We ran r²SCAN on Ba2TiOS3 (Immm, No. 71) (in the Ba2HfOS3 lattice) (remark: doubtful: two programs disagree under PBEsol; without LO-TO splitting) and found that its highest optical phonon frequency at Γ is 358 cm^-1.
When Zn2SSe (P-4m2, No. 115) (under 1.5 GPa pressure) is calculated with MACE-MPA-0 (machine-learned potential) (remark: without LO-TO splitting), the highest optical phonon frequency at Γ is 307 cm^-1.
We ran HISS on L12 VRh3 (uniaxial [001] strain of -2.4%) (remark: without LO-TO splitting) and found that its highest optical phonon frequency at Γ is 274 cm^-1.
In the lab, ZnGeAs2 (I-42d) shows a highest zone-centre phonon of 276 cm⁻¹ (room-temperature micro-Raman). When ZnGeAs2 (R3m, No. 160) is calculated with GGA-PBEsol (remark: without LO-TO splitting), the highest optical phonon frequency at Γ is 281 cm^-1.
In the lab, unstrained VO2 (low-temperature phase, P21/c) shows a highest zone-centre phonon of 710 cm⁻¹ (infrared-active, E perpendicular to a_m, infrared spectroscopy). We ran PET-OMat-S (machine-learned potential) on paramontroseite VO2 (+3.6% shear deformation between [001] and [100]) (remark: doubtful: it relaxed to a cell whose proportions differ from the given one's by over 8%; without LO-TO splitting) and found that its highest optical phonon frequency at Γ is 784 cm^-1.
We ran GGA-PBEsol on In2GaP2Sb (I-4m2, No. 119) (under 1 GPa pressure) (remark: without LO-TO splitting) and found that its highest optical phonon frequency at Γ is 315 cm^-1.
When Hf2C (P-31m, No. 162) is calculated with PET-OMAD-S (machine-learned potential) (remark: without LO-TO splitting), the highest optical phonon frequency at Γ is 606 cm^-1.
When Zr3Rh2In3 (P-62m, No. 189) is calculated with PET-OMAD-S (machine-learned potential) (remark: without LO-TO splitting), the highest optical phonon frequency at Γ is 195 cm^-1.
When NiZrF6 (Fm-3m, No. 225) (+0.75% (001) biaxial strain) is calculated with GGA-PBEsol (remark: without LO-TO splitting), the highest optical phonon frequency at Γ is 646 cm^-1.
We ran HSE on Sc2TiN3 (I4/mmm, No. 139) (remark: without LO-TO splitting) and found that its highest optical phonon frequency at Γ is 635 cm^-1.
We ran LDA+SOC on Hg3BiClI2 (Pm, No. 6) (remark: without LO-TO splitting) and found that its highest optical phonon frequency at Γ is 213 cm^-1.
We ran EAM (force field) on B2 FeAl (remark: without LO-TO splitting) and found that its highest optical phonon frequency at Γ is 268 cm^-1.
When Mg3ZnO4 (Pmmm, No. 47) (under 12 GPa pressure) is calculated with GGA-PBEsol (remark: without LO-TO splitting), the highest optical phonon frequency at Γ is 605 cm^-1.
We ran MACE-MPA-0 (machine-learned potential) on MgYNO (Pmc21) (remark: without LO-TO splitting) and found that its highest optical phonon frequency at Γ is 514 cm^-1.
When Na2TaBiO6 (R3, No. 146) (+1.6% (10-10) biaxial strain) is calculated with r²SCAN (remark: without LO-TO splitting), the highest optical phonon frequency at Γ is 806 cm^-1.
When YGaSi2 (P4/mmm, No. 123) is calculated with HSE (remark: without LO-TO splitting), the highest optical phonon frequency at Γ is 290 cm^-1.